First-principles data

crystal, symmetry, theory, remark, result, measured
MgIn2SnAs4, "I-42m, tetragonal", the RPA on formation and cohesion (on r²SCAN's orbitals), "from fcc In, white Sn and grey As", formation energy by the RPA -0.36 eV per atom, -
D022 VAl3, -, the RPA on formation and cohesion (on r²SCAN's orbitals), -, formation energy by the RPA -0.31 eV per atom, "formation enthalpy = -111 kJ/mol, or -0.288 eV per atom (at 298 K, by calorimetry)"
SmPd2Al3, "P6/mmm, hexagonal", the RPA on formation and cohesion (on r²SCAN's orbitals), -, formation energy by the RPA -0.88 eV per atom, -
CsCl-type ScIr, -, the RPA on formation and cohesion (on r²SCAN's orbitals), -, formation energy by the RPA -1.08 eV per atom; cohesive energy by the RPA 6.67 eV per atom, "formation enthalpy = -179.4 kJ/mol, or -0.9297 eV/atom (powder, direct synthesis calorimetry)"
FeGa3, "P4_2/mnm, tetragonal", the RPA on formation and cohesion (on r²SCAN's orbitals), -, formation energy by the RPA -0.24 eV per atom; cohesive energy by the RPA 3.34 eV per atom, "formation enthalpy = -99.2 kJ/mol (powder, 298 K, direct synthesis calorimetry)"
MgNi, "Pm-3m, cubic", the RPA on formation and cohesion (on r²SCAN's orbitals), -, formation energy by the RPA -0.12 eV per atom; cohesive energy by the RPA 2.93 eV per atom, -
CuNi2O4, Fd-3m, the RPA on formation and cohesion (on r²SCAN's orbitals), -, formation energy by the RPA -0.87 eV per atom; cohesive energy by the RPA 3.96 eV per atom, -